SnGe2O6 (space group P1), P1 configuration, 67% heteroatomic pairs by PBE → cell volume per atom 15.6 Å³ per atom
LuPO4 (space group P6422) by HSE06@PBE → calculated min. direct gap 7.193 eV; vs lab value: LuPO4 (I41/amd): optical gap 8.6 eV (host exciton creation energy)
MnFe2Ni9 (space group P4/mmm), +3% (110) biaxial strain, out-of-plane dimension fixed by PBEsol → density of states within about 0.4 eV of the Fermi energy 0.829 states/eV per atom, spin polarization P close to the Fermi level -41.32 %, maximum spin magnetic moment on a single atom 3.240 Bohr magnetons, strain energy 27.70 meV atom⁻¹, direction-averaged in-plane stress σip (positive for tension) 13.44 GPa
GaAlN2 (space group P3m1), -0.75% biaxial strain in the (0001) plane by MACE-MPA-0+D3(BJ) (machine-learned potential) → strain energy 1.667 meV atom⁻¹, direction-averaged in-plane stress σip (positive for tension) -3.326 GPa
HfSSe (space group P3m1), pressure: 2 GPa by optB88-vdW → cell volume per atom 22.8 Å³ per atom
Bi3Ta2N3O4 (space group I-4m2) by MACE-MPA-0 (machine-learned potential) → ΔHf -1.01 eV/atom
1T-PtSe2 by PBE+D3(BJ) → a-axis length 3.772 Å, length of lattice vector c 4.818 Å, volumetric mass density 9.877 g/cm³, mean NN distance 2.526 Å; vs lab value: a = 3.73, c = 5.07 Å (CdI2 type, X-ray diffraction), density 9.53 g/cm³
TiSiC2 (space group P3m1) by rev-vdW-DF2 → ΔHf -0.21 eV/atom
AuCuIn2Sn6 (space group C2) by r²SCAN (remark: doubtful: it includes the strain energy of another functional's geometry) → ΔHf 0.03 eV/atom
Au, ε_biax = -1.5% in the (001) plane by PBEsol → volumetric mass density 19.31 g/cm³, mean NN distance 2.843 Å, shortest Au–neighbor distance in the first coordination shell 2.843 Å, maximum first-shell bond length around gold 2.904 Å, out-of-plane strain ε⊥ for the (001) orientation 2.677 %; vs lab value: unstrained Au (native gold, Fm-3m): density 19.3 g/cm³
ordered Sn0.5Si0.5O2 (space group Cmmm) by PBE → Voigt–Reuss–Hill shear modulus 122.3 GPa, Young's modulus E in the Hill approximation 309.9 GPa
CaZn2P2 (space group P-3m1), +2% biaxial strain in the (0001) plane by PBEsol (remark: without LO-TO splitting) → maximum zone-center phonon frequency (no LO-TO splitting) 292 cm-1
Li2GeO3 (space group Cmc21) by PET-OMat-S+D3(BJ) (machine-learned potential) (remark: without LO-TO splitting) → maximum zone-center phonon frequency (no LO-TO splitting) 775 cm-1
In4B4As3P5 (space group Pmm2) by PBE+D3 → ΔHf 0.09 eV/atom
In2GeSiO7 (space group Cm) by r²SCAN (remark: doubtful) → hole conductivity effective mass (directional harmonic mean) 2.421 m_0
ZrMoO4F2 (space group Pmmm) by PET-OMAD-S (machine-learned potential) → lowest q = 0 optical phonon frequency ν_opt (minus sign if imaginary) -302.5 cm-1
Pb2TiSnO6 (space group P4/mmm) by LDA (remark: doubtful) → electron effective mass 0.67 m_0
SrCd2PSb (space group P3m1) by PBE → calculated E_gap 0.00 eV
CuAlTe2, freestanding sheet, +1.5% in-plane uniaxial strain perpendicular to the shortest lattice vector by GLLB-SC → calculated E_gap 2.08 eV
SbTaS4 (space group P-6m2) by LDA → lowest q = 0 optical phonon frequency ν_opt (minus sign if imaginary) 26.83 cm-1
cubic SrVO3 (space group Pm-3m), spin polarization neglected by LAK → cell volume per atom 11.6 Å³ per atom; vs lab value: SrVO3 (Pm-3m): volume 11.35 Å³/atom (diffraction)
GaSbTe3, sheet by HSE06 (remark: doubtful: this k-mesh is coarse for a metal) → electron work function 5.10 eV
Cu2GaScO4 (space group P-3m1) by PBEsol → bulk modulus K 154 GPa
Fe2AsCl, freestanding sheet by vdW-DF-cx → net magnetic moment μ 1.18 Bohr magnetons per atom
ordered In0.75Al0.25As (space group Pmm2) by PBEsol → Voigt–Reuss–Hill shear modulus 29.33 GPa, Young's modulus E in the Hill approximation 75.59 GPa, Poisson's ratio (Voigt–Reuss–Hill average) 0.288, Vickers hardness predicted by an empirical model 4.429 GPa, polycrystalline longitudinal sound velocity 4.352 km/s, isotropic aggregate VS 2.373 km/s
Cd2Pd (space group I4/mmm) by rev-vdW-DF2 → density of states within about 0.2 eV of the Fermi energy 0.361 states/eV per atom, ⟨vF⟩ 9.650 10⁵ m/s
CaPd2As2 (space group I4/mmm), ε_biax = -4.5% in the (001) plane by LDA (remark: doubtful) → strain energy 28.37 meV atom⁻¹
SnSSe (space group C2/m), +0.5% uniaxial strain along [010] by r²SCAN+rVV10 → calculated min. direct gap 1.212 eV
GeTe (space group P63/mmc) by PBE → ΔHf -0.02 eV/atom; vs lab value: GeTe (R3m): formation enthalpy -33.5 kJ/mol
shandite-type Ni3Tl2S2 by PET-OMAD-S (machine-learned potential) → cell volume per atom 16.6 Å³ per atom
ordered Sc0.5In0.5N (space group R-3m) by PET-MAD-S 1.6+D3(BJ) (machine-learned potential) → ΔHf -1.16 eV/atom
rock-salt CrN (space group Fm-3m) by PBE (remark: not the ground state; without LO-TO splitting) → maximum zone-center phonon frequency (no LO-TO splitting) 223 cm-1; vs lab value: CrN (Fm-3m): highest zone-centre phonon 403 cm⁻¹ (film, 300 K, far-infrared ellipsometry)